First-principles data

WFe (Cmmm) (-3.6% biaxial strain in the (001) plane) was studied in PBEsol, where its atomic volume equals 12.8 Å^3/atom.
An atomically thin sheet of Bi3Sb3SeS2Te6 was studied in PBEsol (remark: doubtful), where its CBM depth below vacuum equals 4.18 eV.
Within PBEsol+U, MgMoO4 (Cmcm) is found to have an atomic volume of 13.2 Å^3/atom. Measurements on MgMoO4 (C2/m) find a volume of 13.23 Å³/atom (293 K, diffraction).
An atomically thin sheet of Ga2TeSe was studied in LDA (remark: doubtful), where its ionization potential equals 5.21 eV.
trigonal Sc2InN3 (P-3m1, no. 164) (uniaxially strained by +2% along [0001]) was studied in r2SCAN+D3(BJ), where its orientationally averaged effective hole mass (harmonic average) equals 0.423 m_e.
Within HSE06, YAl2InN4 (P2/m) (on the lattice of YSc2InN4) is found to have a calculated energy band gap of 1.59 eV.
Within PET-MAD-S 1.6 (machine-learned potential), monoclinic TaHfPt2Te8 (P2/m, no. 10) (remark: doubtful: it relaxed to a cell whose proportions differ from the given one's by over 8%; without LO-TO splitting) is found to have an ω_max(Γ) of 170 cm⁻¹.
Within r2SCAN, orthorhombic Pt5PdGe2Si (Amm2, no. 38) (uniaxially strained by -1.5% along [010]) is found to have a calculated energy band gap of 0.00 eV.
Within PET-OMat-S (machine-learned potential), rhombohedral InBSb2 (R3m, no. 160) (remark: without LO-TO splitting) is found to have an ω_max(Γ) of 491 cm⁻¹.
rhombohedral ZnHgTe2 (R3m, no. 160) was studied in LDA (remark: without LO-TO splitting), where its ω_max(Γ) equals 182 cm⁻¹.
Within SevenNet-0 (machine-learned potential), monoclinic Ta5TiC6 (C2/m, no. 12) ((001) in-plane biaxial strain of +2.4%) is found to have an E(ε) − E(0) of 17.16 meV atom⁻¹ and a direction-averaged in-plane stress σip (positive for tension) of 10.24 GPa.
Within PBEsol, an atomically thin sheet of WMoS4 (cell parameters taken from WMoSe4) is found to have an ionization potential of 5.67 eV.
Within PET-OMAD-S (machine-learned potential), hexagonal TiNbAlC (P-6m2, no. 187) is found to have an atomic volume of 13.9 Å^3/atom.
Within PBEsol, hexagonal Fe7Ni (P-6m2, no. 187) (uniaxially strained by -1% along [0001]) is found to have an atomic volume of 9.9 Å^3/atom.
Within r2SCAN+D3(BJ), TaW3S8 (P-6m2) is found to have an atomic volume of 18.3 Å^3/atom.
Within PBE, rhombohedral Si4GeSn3 (R3m, no. 160) (+1.6% biaxial strain parallel to (0001), zero out-of-plane strain) is found to have a density of states N(E) averaged over approximately EF ± 0.2 eV of 0.158 states/eV per atom, an E(ε) − E(0) of 4.984 meV atom⁻¹ and a direction-averaged in-plane stress σip (positive for tension) of 1.844 GPa.
Within mBJ, rhombohedral In2Al3N5 (R3m, no. 160) ((0001) in-plane biaxial strain of +2%) is found to have a calculated direct band gap of 1.886 eV.
Within RPBE, orthorhombic TiTaSi2 (Pmm2, no. 25) (remark: doubtful: it includes the strain energy of another functional's geometry) is found to have an E_f of -0.34 eV atom⁻¹.
Within PBEsol, cubic perovskite SrHfO3 (remark: doubtful) is found to have an orientationally averaged effective hole mass (harmonic average) of 1.244 m_e.
Within MACE-MPA-0 (machine-learned potential), rhombohedral SnSi4C5 (R3m, no. 160) (uniaxially strained by +0.8% along [0001]) is found to have an atomic volume of 11.7 Å^3/atom.
monoclinic Ge4SSe2Te (Pm, no. 6) ((001) in-plane biaxial strain of +1%) was studied in GW (G0W0 from PBE), where its calculated energy band gap equals 0.99 eV.
trigonal TaNbWC3 (P3m1, no. 156) (-1.5% biaxial strain parallel to (0001), zero out-of-plane strain) was studied in r2SCAN, where its average nearest-neighbour interatomic distance equals 2.184 Å, its distance from tantalum to the closest atom in its first coordination shell equals 2.191 Å and its distance from Ta to its farthest first-shell neighbor equals 2.211 Å.
Within PET-MAD-S 1.6 (machine-learned potential), monoclinic Ti2SiGe (C2/m, no. 12) ((001) in-plane biaxial strain of +1%) is found to have an E(ε) − E(0) of 2.120 meV atom⁻¹ and a direction-averaged in-plane stress σip (positive for tension) of 2.156 GPa.
Within PBE, cubic PbHfO3 (Pm-3m, no. 221) is found to have an atomic volume of 14.3 Å^3/atom. In the lab, PbHfO3 (Pbam) shows a volume of 14.12 Å³/atom (diffraction).
Within PBEsol, HfZr2TiSe8 (Pmm2) is found to have a magnetic moment of 0.05 Bohr magnetons per atom.
ScCdInO4 (R3m) (at 7.5 GPa) was studied in PBEsol (remark: without LO-TO splitting), where its ω_max(Γ) equals 623 cm⁻¹.
orthorhombic CoCu (Pmm2, no. 25) was studied in PBEsol, where its density of states N(E) averaged over approximately EF ± 0.2 eV equals 1.083 states/eV per atom, its spin polarization near EF equals -68.46 % and its largest local spin magnetic moment μ_spin equals 1.592 μ_B.
trigonal ZrTe2 (P-3m1, no. 164) was studied in PBE+D3(BJ), where its density of states N(E) averaged over approximately EF ± 0.2 eV equals 0.337 states/eV per atom, its Fermi-surface average of vF equals 5.361 10⁵ m/s, its direction-averaged ωp equals 3.165 eV, its basal-plane Drude plasma energy ħω_p equals 3.560 eV, its Drude ħω_p (c-axis component) equals 2.168 eV and its ⟨ρλ⟩ (orientational average) equals 28.09 10⁻¹⁶ Ω m².
Within r2SCAN, cubic ZrIn3N4 (Pm-3m, no. 221) is found to have a density of states N(E) averaged over approximately EF ± 0.2 eV of 0.275 states/eV per atom.
trigonal HfTaNbC3 (P3m1, no. 156) was studied in LDA, where its atomic volume equals 11.2 Å^3/atom.
Within PBEsol, orthorhombic Co3PdB2 (Fmm2, no. 42) is found to have a lattice constant a of 4.313 Å, a cell length b of 7.196 Å, a cell parameter along the c axis of 7.108 Å, a ρ of 9.177 g/cc, an average nearest-neighbour interatomic distance of 2.143 Å and a distance from cobalt to the closest atom in its first coordination shell of 2.125 Å.
hexagonal TiReSi (P-62m, no. 189) (uniaxially strained by +2% along [0001]) was studied in r2SCAN, where its calculated energy band gap equals 0.00 eV.